{"formula": "TiAl3-type VPt3", "case": "+1% biaxial strain in the (100) plane", "xc": "BEEF-vdW", "calculated VBM–CBM gap [eV]": 0.00}
{"formula": "shcherbinaite (V2O5)", "case": "-1.5% biaxial strain in the (100) plane", "xc": "r²SCAN+rVV10", "V/N [Å³ per atom]": 12.1, "experimental value": "unstrained V2O5 (Pmmn): volume = 12.65 Å³/atom (diffraction)"}
{"formula": "SrPdAuSi2", "sg": "I-4m2", "case": "-2.4% uniaxial strain along [110]", "xc": "DFT-r2SCAN", "remark": "without LO-TO splitting", "highest-frequency Γ mode without LO–TO splitting [cm-1]": 339}
{"formula": "HfTaSi", "sg": "P4/nmm", "xc": "PET-OMAD-S (machine-learned potential)", "elastic tensor component C11 [GPa]": 184.6, "elastic tensor component C12 [GPa]": 198.4, "elastic tensor component C13 [GPa]": 91.02, "elastic tensor component C33 [GPa]": 321.9, "elastic tensor component C44 [GPa]": 83.40}
{"formula": "ScZrFeCo", "sg": "P4mm", "xc": "DFT-PBEsol", "D(E) averaged from about 0.4 eV below to about 0.4 eV above EF [states/eV per atom]": 0.577, "max. Γ phonon freq. (computed cell) [cm-1]": 306.0}
{"formula": "Sr3La3P3TeSe2", "sg": "Cm", "xc": "SevenNet-l3i5 (machine-learned potential)", "V/N [Å³ per atom]": 30.7}
{"formula": "Al3Ga2Sb2As3", "sg": "Cm", "case": "-1% biaxial strain in the (001) plane", "xc": "HISS", "V/N [Å³ per atom]": 24.5}
{"formula": "Ba2TiPbO6", "sg": "Amm2", "xc": "DFT-HSE06", "calculated VBM–CBM gap [eV]": 1.68}
{"formula": "TiSiC2", "sg": "R3m", "case": "at 3 GPa", "xc": "HSEsol", "calculated Eg^dir [eV]": 2.212}
{"formula": "VCo3S4", "sg": "P-43m", "xc": "DFT-HSE06", "E_form [eV atom⁻¹]": -0.30}
{"formula": "MgScAgNi", "sg": "F-43m", "xc": "DFT-r2SCAN", "E_form [eV atom⁻¹]": -0.24}
{"formula": "La2YFeRu2Si6", "sg": "C2", "xc": "SG4", "V/N [Å³ per atom]": 17.9}
{"formula": "Y2Cl2I3Br", "sg": "P1", "case": "on the lattice of Sc2Cl2I3Br", "xc": "rVV10", "remark": "without LO-TO splitting", "highest-frequency Γ mode without LO–TO splitting [cm-1]": 259}
{"formula": "In3Al2P3Sb2", "sg": "R3m", "case": "+2.25% shear strain between [11-20] and [0001]", "xc": "SevenNet-0 (machine-learned potential)", "energy relative to the unstrained structure [meV/atom]": 0.640, "τ_shear [GPa]": 0.315}
{"formula": "B4AsP3", "sg": "P63mc", "xc": "DFT-PBEsol", "polycrystalline P-wave velocity [km/s]": 10.06, "polycrystalline transverse sound velocity [km/s]": 6.511, "Debye temperature from elastic constants [K]": 928.1}
{"formula": "Au2SiS3", "sg": "Cc", "case": "on the lattice of Au2GeS3", "xc": "HISS+SOC", "calculated VBM–CBM gap [eV]": 2.72}